First-principles data

- ZnSnF6 [Pm]: r²SCAN+D3(BJ)-ATM (remark: doubtful) orientationally averaged effective hole mass (harmonic average) 8.216 m0
- cubic NaNbO3: GW (G0W0 from PBE) theoretical minimum direct band gap 3.482 eV [experiment: NaNbO3 (Pbcm): smallest direct gap 4.45 eV (295 K, spectroscopic ellipsometry)]
- KSr2AsCl2 [P-6m2, No. 187]: MACE-MPA-0 (machine-learned potential) compression modulus 22 GPa
- NaCl-type ZrAs, +1.5% biaxial strain parallel to (001): GGA-PBEsol (remark: doubtful) strain energy Es 8.621 meV/atom
- Cd4SeTe3 [Pmm2], -1.5% biaxial strain in the (100) plane: HSE06@PBE theoretical VBM–CBM gap 1.23 eV
- ZrTiN2 [P4/mmm, No. 123]: optB88-vdW E_f -2.14 eV per atom
- VWB4 [P-6m2, No. 187]: GGA-PBE mass density 8.729 g cm⁻³, avg. NN distance rNN 1.906 Å, lattice parameter a 2.981 Å, lattice parameter c 13.75 Å, mean bond length between the V site and its 10 nearest neighbours 2.271 Å
- Pd3Au3Sb2 [R-3m, No. 166]: GGA-PBE DOS within ~0.2 eV of EF 0.356 states/eV per atom
- Ge2N2O [Cmc21, No. 36], -2% biaxial strain parallel to (010): PET-OMat-S (machine-learned potential) volume per atom 13.8 Å³/atom [experiment: unstrained Ge2N2O (Cmc21): volume 13.68 Å³/atom (diffraction)]
- CdZn3Te4 [P3m1, No. 156], +2.4% biaxial strain parallel to (0001): GGA-PBEsol (remark: without LO-TO splitting) highest optical phonon frequency at Γ 189 cm⁻¹
- NbTiSe3Te [P3m1, No. 156], -1.5% biaxial strain parallel to (0001): r²SCAN+rVV10 lattice parameter a 3.483 Å, lattice parameter c 13.02 Å, mass density 6.137 g cm⁻³, avg. NN distance rNN 2.609 Å, min. Nb–1NN distance 2.576 Å, maximum distance from Nb to its first-shell neighbors 2.793 Å
- Ti2SSe3, sheet, on the lattice of Sn2SSe3: HSE theoretical VBM–CBM gap 1.50 eV
- Al2AsSb [R3m, No. 160]: GGA-PBEsol electron effective mass m* 0.10 m0
- EuAgBi [P63/mmc, No. 194], +3% biaxial strain parallel to (0001): GGA-PBEsol εzz (z normal to the (0001) plane) -4.182 %
- HfSn3O8 [P-42m, No. 111]: r²SCAN lattice parameter a 5.037 Å, lattice parameter c 5.356 Å, mass density 8.098 g cm⁻³, avg. NN distance rNN 2.017 Å
- Pb2NbZrO6 [P4/mmm], -1.5% biaxial strain in the (001) plane: PET-MAD-S 1.6 (machine-learned potential) strain energy Es 7.500 meV/atom, average in-plane normal stress (+ tensile, − compressive) -5.986 GPa